Computed values

We ran MACE-MPA-0+D3(BJ) (machine-learned potential) on AlTe (aluminum monotelluride) in R3m (at 6 GPa) and found that its volume is 26 Å³/atom. When Au1 Ga2 La3 in P4/mmm (-0.75% biaxial strain in the (001) plane) is calculated with PET-OMat-S (machine-learned potential), the volume is 27 Å³/atom. When Ag1 Cu1 Ir1 in P4/nmm is calculated with PET-OMat-S (machine-learned potential), the volume is 15 Å³/atom. When wurtzite CdSe in P63mc (+0.5% biaxial strain in the (10-10) plane) is calculated with DFT-r2SCAN, the volume is 29 Å³/atom. As measured, unstrained CdSe (P63mc) has a volume of 28.05 Å³/atom (diffraction). When Br1 Cl1 Cs2 in P4/mmm is calculated with SCAN+rVV10, the volume is 44 Å³/atom. When Ni2 Si2 Ta1 Ti1 in Amm2 is calculated with r2SCAN+rVV10, the volume is 13 Å³/atom. We ran DFT-HSE06 on Cd2 S2 Se1 Zn1 in P1 and found that its volume is 22 Å³/atom. We ran PET-OMat-S (machine-learned potential) on Cu1 Ge2 Mg4 Pt1 in P$\bar{6}$m2 and found that its volume is 18 Å³/atom. We ran B1WC on Bi1 In2 Pt4 Sb1 Ti4 in I$\bar{4}$ and found that its volume is 20 Å³/atom. When YZr2Rh3 in P4/mmm is calculated with DFT-PBEsol, the volume is 18 Å³/atom. When MnAl (manganese aluminum) in P4/mmm (at 15 GPa) is calculated with HISS (remark: doubtful), the volume is 13 Å³/atom. We ran MACE-MPA-0 (machine-learned potential) on Mo1 Si2 Ti1 in Immm and found that its volume is 14 Å³/atom. We ran SevenNet-0 (machine-learned potential) on Sc$_{2}$GaC MAX phase and found that its volume is 17 Å³/atom. We ran MACE-MPA-0 (machine-learned potential) on Ca4 O12 Pb1 Zr3 in Im$\bar{3}$m and found that its volume is 15 Å³/atom. We ran MACE-MPA-0 (machine-learned potential) on Ba2AuP in Fm-3m (-1.5% biaxial strain in the (111) plane) and found that its volume is 31 Å³/atom. When PbS in P21/m (at 6 GPa) is calculated with DFT-HSE06, the volume is 26 Å³/atom. In experiments on PbS (Fm-3m) at ambient pressure, the volume is 25.86 Å³/atom (120 K, diffraction). We ran DFT-PBEsol on Ca1 Cd4 O6 Sr1 in C2 and found that its volume is 14 Å³/atom. When Cu1 La3 Se7 Sn1 in P6$_{3}$ is calculated with PET-OMAD-S (machine-learned potential), the volume is 26 Å³/atom. When S6 Sn1 Ta1 Ti1 in P3m1 is calculated with HSE06+D3(BJ), the volume is 19 Å³/atom. When Ge1 Nb1 Ni1 in P4/nmm is calculated with DFT-r2SCAN, the volume is 14 Å³/atom. We ran r2SCAN+rVV10 on Se1 Te2 in R3m and found that its volume is 31 Å³/atom. When Pd1 Pt1 Zn1 Zr1 in Imm2 is calculated with PET-OMat-S (machine-learned potential), the volume is 17 Å³/atom. When wurtzite indium(III) arsenide is calculated with PET-OMat-S (machine-learned potential), the volume is 30 Å³/atom. In experiments on InAs (F-43m), the volume is 27.79 Å³/atom (diffraction). We ran BEEF-vdW on Al1 Ta2 Zn1 in Amm2 and found that its volume is 17 Å³/atom. We ran DFT-r2SCAN on MnSiO$_{3}$ (manganese metasilicate) in R$\bar{3}$ and found that its volume is 9 Å³/atom. Experiment gives MnSiO3 (P-1) a volume of 11.60 Å³/atom (diffraction). We ran DFT-PBEsol on Ge1 Ir1 La1 in P4/nmm and found that its volume is 21 Å³/atom. When Zr4PtGe in I422 is calculated with DFT (LDA), the volume is 19 Å³/atom. We ran LAK on Na2MgI4 in I4/mmm and found that its volume is 39 Å³/atom. We ran r2SCAN+SOC on Cu1 Pd1 Sr2 in R3m (-1% biaxial strain in the (11-20) plane) and found that its volume is 32 Å³/atom. We ran PET-OMat-S (machine-learned potential) on Ag1 Eu1 F1 Se1 in P4/nmm (+1% uniaxial strain along [110]) and found that its volume is 20 Å³/atom. In the lab, unstrained Ag1 Eu1 F1 Se1 (P4/nmm) shows a volume of 19.89 Å³/atom (293 K, diffraction). When monoclinic aluminium niobate (+1% biaxial strain in the (001) plane) is calculated with DFT-PBEsol, the volume is 12 Å³/atom. We ran vdW-DF2 on 3R-silver gallium oxide and found that its volume is 14 Å³/atom. As measured, AgGaO2 (Pna21) has a volume of 13.59 Å³/atom (293 K, diffraction).